Simulation summary

ordered In₀.₅Ga₀.₅N [P3m1], -2.4% (0001) biaxial strain
functional: GLLB-SC
calculated band gap: 0.80 eV
measured: In0.5Ga0.5N (alloy, wurtzite, P63mc): band gap = 1.75 eV (film, 295 K, optical absorption)

polar orthorhombic O₂Zr, +2% (100) biaxial strain
functional: PBEsol+D3(BJ)
calculated band gap: 3.61 eV
measured: unstrained O2Zr (P21/c): band gap = 5.5 eV

collapsed tetragonal As₂CaFe₂
functional: PBEsol
calculated band gap: 0.00 eV

halite (ClNa)
functional: GW (G0W0@PBE)
calculated band gap: 7.96 eV
measured: band gap = 8.5 eV (ClNa structure, approximate value)